## In2Nb2NiPdZn2 (P-4m2)
BEEF-vdW results
volume per atom: 17.0 Å³/atom

## Zr2TaSn (Cmcm)
DFT (PBEsol) results
bulk modulus K: 131 GPa

## CdS3Zn2 (I-4m2), (001) biaxial strain, ε∥ = +3%, ε⊥ = 0
DFT (r2SCAN) results
mean nearest-neighbour (NN) spacing: 2.423 Å
minimum first-shell distance around Zn: 2.393 Å
distance from Zn to its farthest first-shell neighbor: 2.398 Å

## AgBaLuSe3 (Cmcm)
WC results
volume per atom: 25.6 Å³/atom

## BiSe4Ta (I41/a)
r2SCAN+D3(BJ)-ATM results
remark: doubtful
average high-frequency dielectric constant: 16.25
polarization-averaged long-wavelength refractive index: 4.031

## AgNiTe (F-43m), with the lattice vectors of NiCuTe
MGGAC results
net magnetic moment μ: 0.00 μ_B/atom

## Al5As6Ga (P-4m2)
GFN1-xTB (tight binding) results
volume per atom: 22.1 Å³/atom

## zinc-blende GaAs (F-43m), +3% uniaxial strain along [001]
SCAN results
theoretical electronic band gap: 0.56 eV
experiment: unstrained GaAs (zincblende, F-43m): band gap = 1.42 eV (300 K, spectroscopic ellipsometry)

## Al2LiRh (Fm-3m)
HISS results
theoretical electronic band gap: 0.00 eV

## CrFe6Mo2Si3 (Immm)
DFT (PBEsol) results
a-axis lattice constant: 4.066 Å
lattice parameter b: 5.480 Å
cell length c: 12.19 Å
D_calc: 8.109 g/cm^3
mean nearest-neighbour (NN) spacing: 2.425 Å

## aluminum nitride (AlN) (F-43m)
hybrid DFT (HSE06) results
theoretical electronic band gap: 4.58 eV
experiment: band gap = 5.34 eV (zinc blende, indirect)

## Nb3Rh (Fm-3m)
DFT (r2SCAN) results
ΔEf: -0.24 eV atom⁻¹